Calculations on Au₂AsP₂ (space group C2/m) with r2SCAN meta-GGA yield a density of 8.79 g cm⁻³, a formation energy ΔEcp relative to the most competing phases of -29 meV atom⁻¹, a cohesive energy of 3.44 eV atom⁻¹ and a DOS(EF) of 0.01 per eV per atom. With r2SCAN meta-GGA, we obtain for the BaMg₂Cl₆ (10-11) surface (space group P-31m) an IP of 7.6 eV. Calculations on Sr₂PtZn₃ (space group Fmmm) with r2SCAN meta-GGA yield a red-green coordinate a* minus yellow-blue coordinate b* of -15. Calculations on rock-salt CaTe (space group Fm-3m) (temperature: 300) with r2SCAN meta-GGA yield a κph ∥ c (300 K, BTE, r2SCAN) of 10.03 W/(m·K). With r²SCAN+rVV10, we obtain for In₂AsP (space group I-42d) a LTC in the direction of easiest heat flow at 300 K from the phonon Boltzmann equation at the r2SCAN level of 35.56 W/(m·K). Calculations on CaMn₂SnO₆ (space group R3) with r²SCAN+U yield a maximum local magnetic moment of 4.07 μ_B, a magnetic polarization J of 0.80 T and a FM stabilisation energy against the most favourable competing order of 31 meV per magnetic atom. With HSE06 hybrid DFT, we obtain for high-temperature clinoenstatite (MgSiO₃) (space group C2/c) (temperature: 300) a κL along c at 300 K (HSE06, phonon BTE) of 10.38 W/(m·K). In the lab, MgSiO3 (enstatite, Pbca) shows a thermal conductivity of 4.47 W/(m K) (293 K). With Boltzmann equation in r²SCAN+rVV10, we obtain for AgZn₂AlTe₄ (space group I-42m) an off-diagonal fraction κOD/κL at 300 K (BTE, r2SCAN) of 2.07 %, a κph anisotropy ratio (max/min, 300 K, r2SCAN-BTE) of 1.10, a smallest principal value of the lattice thermal conductivity tensor at 300 K from the Boltzmann transport equation with r²SCAN of 4.22 W/(m·K), an average phonon linewidth-to-frequency ratio at 300 K from the Boltzmann transport equation with r2SCAN of 1.36 % and a mean κ_lat at T = 300 K obtained by solving the phonon Boltzmann equation with r2SCAN force constants of 4.50 W/(m·K). With r²SCAN, for the best-conducting or the mean polarisation, we obtain for Nb2V2C3 (space group C2/m) (remark: above a zero of ε1 at 1.13 eV that is too damped to count) a lowest plasmon resonance energy (max-conductivity or avg. polarization) of 23.09 eV. With HSEsol, we obtain for wurtzite ZnTe (space group P6₃mc) a calculated band gap of 2.3 eV. In the lab, ZnTe (P63mc) shows a band gap of 2.3 eV (nanostructure, micro-photoluminescence of single nanowires at room temperature). With r2SCAN meta-GGA, we obtain for the (114) surface of Ca2ScPt7P3 (space group I-4m2) a surface energy per unit area of 1.3 J/m^2. With Boltzmann equation in r²SCAN+rVV10, we obtain for NaPt₂Se₃ (space group P6₃mc) an off-diagonal fraction κOD/κL at 300 K (BTE, r2SCAN) of 4.40 %, a κph anisotropy ratio (max/min, 300 K, r2SCAN-BTE) of 6.48, a smallest principal value of the lattice thermal conductivity tensor at 300 K from the Boltzmann transport equation with r²SCAN of 0.68 W/(m·K), an average phonon linewidth-to-frequency ratio at 300 K from the Boltzmann transport equation with r2SCAN of 1.89 % and a mean κ_lat at T = 300 K obtained by solving the phonon Boltzmann equation with r2SCAN force constants of 3.18 W/(m·K). Calculations on Mg5Al2Te8 (space group I-4m2) with HSE06 hybrid DFT yield a heat of formation of -0.9 eV atom⁻¹. Calculations on Ba₈In₈O₁₉ (space group Cm) with r²SCANh yield a magnetic moment per atom of 0.0 Bohr magnetons per atom. With r²SCAN+rVV10, we obtain for MgIn₂GeN₄ (space group I-42m) a κph,a (300 K, r2SCAN BTE) of 65.85 W/(m·K), a lattice thermal conductivity along the b axis at 300 K (BTE, r2SCAN) of 65.85 W/(m·K), a κph ∥ c (300 K, BTE, r2SCAN) of 60.10 W/(m·K), a phonon mean free path at 50% cumulative lattice thermal conductivity at 300 K (BTE, r2SCAN) of 277.3 nm, a Tr(κL)/3 of the isotopically pure material at 300 K (BTE, r2SCAN functional) of 66.55 W/(m·K) and a Γ_4ph/Γ_total of heat-carrying phonons at 300 K (r2SCAN, BTE) of 4.1 %. Calculations on Cu₂ZnSiTeS₃ (space group Cm) with at 0 K, r²SCAN yield a largest component of the clamped Pockels tensor of 3.61 pm/V, a maximum clamped n³r/ε (ε along the applied field) of 8.13 pm/V and a constant-strain EO figure of merit n³r in the most favorable direction of 81.7 pm/V.